Calculated properties

Crystal & Space group & Case & Theory & Remark & Result & experiment \\
\hline
orthorhombic Fe$_3$Ga & Immm, no. 71 & uniaxial strain ε = -1% along [010] & HSE06 & - & computed energy band gap 0.00 eV & - \\
monoclinic RbNaZnO$_2$ & C2/c, no. 15 & - & HSE06 & - & atomic volume 15.8 A^3/atom & - \\
tetragonal Hf$_3$Ti$_3$Fe$_4$Ni$_2$ & I4/mmm, no. 139 & - & r²SCAN & - & crystallographic density D$_x$ 9.942 g cm⁻³; avg. NN distance r$_{NN}$ 2.624 Å; a-axis length 4.286 Å; cell length c 18.55 Å; mean Hf–neighbor distance (8 nearest neighbors) 2.642 Å; mean Ti–neighbor distance (8 nearest neighbors) 2.643 Å & - \\
wurtzite indium antimonide & - & uniaxial strain ε = +0.75% along [0001] & r²SCAN & - & a-axis length 4.617 Å; cell length c 7.667 Å; crystallographic density D$_x$ 5.551 g cm⁻³; avg. NN distance r$_{NN}$ 2.839 Å; shortest Sb–X distance (X in the first shell) 2.839 Å; maximum distance from Sb to its first-shell neighbors 2.857 Å & InSb (P63mc): a = 4.571, c = 7.522 Å (nanostructure, X-ray diffraction); unstrained InSb (cubic, F-43m): density = 5.78 g/cm³ \\
B2 VRu & Pm-3m & +1.5% uniaxial strain along [111] & OFR2 & - & D(E) averaged from about 0.2 eV below to about 0.2 eV above E$_F$ 1.618 states/eV per atom; ⟨v$_F$⟩ 2.987 10⁵ m/s; ΔE vs. the undeformed cell 2.483 meV atom⁻¹; uniaxial tensile stress (negative in compression) 3.981 GPa & - \\
tetragonal CdZnSi$_2$Sb$_4$ & I$\bar{4}$, no. 82 & - & AM05 & - & electron effective mass 0.03 m_e & - \\
cubic Rb$_3$OI & Pm$\bar{3}$m, no. 221 & - & SevenNet-0 (machine-learned potential) & - & atomic volume 35.8 A^3/atom & - \\
orthorhombic V$_2$Rh$_3$ & Immm, no. 71 & under 12 GPa pressure & GGA-PBEsol & without LO-TO splitting & maximum zone-center phonon frequency (no LO-TO splitting) 281 1/cm & - \\